Calculated properties

| compound | symmetry | case | functional | result | measured |
|---|---|---|---|---|---|
| GaScCu₂O₄ | P-3m1, no. 164 | - | DFT (PBE) | density 5.204 g/cm³; mean distance to the nearest neighbour 1.907 Å; lattice constant a 3.129 Å; lattice constant c 11.51 Å; mean distance from the Sc site to its 6 nearest neighbours 2.097 Å | - |
| AlYO₃ | Imma, no. 74 | uniaxial strain ∥ [001]: +0.75% | AM05 | computed smallest direct gap 4.317 eV | - |
| ordered CdS₀.₈Se₀.₂ | C2/m, no. 12 | - | SevenNet-l3i5 (machine-learned potential) | volume 21 Å³ per atom | - |
| MoO3-II | P21/m | - | DFT (r2SCAN) | computed smallest direct gap 3.005 eV | MoO3 (orthorhombic alpha-MoO3, Pnma): smallest direct gap 3.2 eV (nanostructure, diffuse reflectance spectroscopy) |
| ordered W₀.₇₅Mo₀.₂₅Te₂ | Imm2, no. 44 | - | rev-vdW-DF2 | computed smallest direct gap 0.954 eV | - |
| Al₄C₂Sn | R3m, no. 160 | at 4 GPa | r²SCAN+rVV10 | density of states within about 0.2 eV of the Fermi level 0.212 states/eV per atom | - |
| Ga₃BP₄ | R3m, no. 160 | - | DFT (PBEsol) | density 3.986 g/cm³; mean distance to the nearest neighbour 2.202 Å; lattice constant a 3.688 Å; lattice constant c 36.48 Å; mean distance from the B site to its 4 nearest neighbours 2.147 Å | - |
| ordered Ga₀.₅Al₀.₅Sb | P3m1, no. 156 | - | DFT (PBE) | volume 30 Å³ per atom | - |
| CuSnCd2Se4 | C2/m | at 12 GPa | DFT (PBE) | density of states within about 0.2 eV of the Fermi level 0.289 states/eV per atom | - |
| ordered Ta₁.₆Nb₀.₄B | C2/m, no. 12 | - | DFT (PBE) | density of states within about 0.4 eV of the Fermi level 0.610 states/eV per atom | - |
| In4Ga2PAs5 | P3m1 | at 4.5 GPa | DFT (r2SCAN) | computed band gap 0.6 eV | - |
| WAsBr | - | 2D slab, in-plane strain: +1%, biaxial | PET-OMAD-S (machine-learned potential) | energy relative to the unstrained cell 1.965 meV/atom; mean in-plane stress, positive in tension 1.011 N/m | - |
| In₄PAsSb₂ | R3m, no. 160 | -0.5% equibiaxial strain in (0001) | PET-MAD-S 1.6 (machine-learned potential) | volume 31 Å³ per atom | - |
| Cr2Se3 | R-3 | - | hybrid DFT (HSE06) | net moment 0.0 μB per atom | - |
| LiInH₂F₂ | R3m, no. 160 | at 2 GPa | DFT (PBEsol) | change in volume -3.624 % | - |
| Si₂GeO₆ | C2, no. 5 | +1.6% equibiaxial strain in (010) | DFT (PBE) | lattice constant a 8.947 Å; lattice constant b 4.978 Å; lattice constant c 5.662 Å; density 2.961 g/cm³; mean distance to the nearest neighbour 1.646 Å; shortest distance from O to its first shell of neighbours 1.628 Å | - |
| PdGd | Cmcm, no. 63 | uniaxial strain ∥ [010]: -0.5% | DFT (PBEsol) | density of states within about 0.2 eV of the Fermi level 0.755 states/eV per atom; mean Fermi velocity 4.314 10⁵ m/s; spin polarisation near the Fermi level -12.21 %; largest spin moment on one atom 6.838 μB; energy relative to the unstrained cell 0.145 meV/atom; uniaxial stress, positive in tension -0.341 GPa | - |
| Ta₂O₅ | Pmm2, no. 25 | - | DFT (PBEsol) | lattice constant a 3.835 Å; lattice constant b 7.309 Å; lattice constant c 6.189 Å; density 8.460 g/cm³; mean distance to the nearest neighbour 1.934 Å | Ta2O5 (orthorhombic): density 8 g/cm³ |
| Co | Fd-3m | - | MEAM (force field) | lowest optical phonon at the zone centre (negative if imaginary) 75.07 cm⁻¹ | - |
| GaAlO3 | R3m | +2% biaxial strain in the (0001) plane | B3LYP | computed band gap 4.5 eV | GaAlO3 (alloy, R-3c): band gap 6.45 eV (film, XPS energy-loss onset) |
| TiHfCN | R3m | - | DFT (PBE) | lattice constant a 3.154 Å; lattice constant c 15.40 Å; density 9.477 g/cm³; mean distance to the nearest neighbour 2.208 Å; shortest distance from Ti to its first shell of neighbours 2.178 Å; longest distance from Ti to its first shell of neighbours 2.218 Å | - |
| Hf₈C₃N₃ | Cm, no. 8 | Cm-ordered, unlike-pair fraction 50% | DFT (PBEsol) | energy of formation -1.3 eV per atom | - |
| Pb₄InPdY₂ | P4/mmm, no. 123 | - | DFT (PBEsol) | volume 24 Å³ per atom | - |
| PbHgLa₂Si₂ | Imm2, no. 44 | uniaxial strain ∥ [100]: +0.75% | DFT (PBE) | density of states within about 0.2 eV of the Fermi level 0.371 states/eV per atom | - |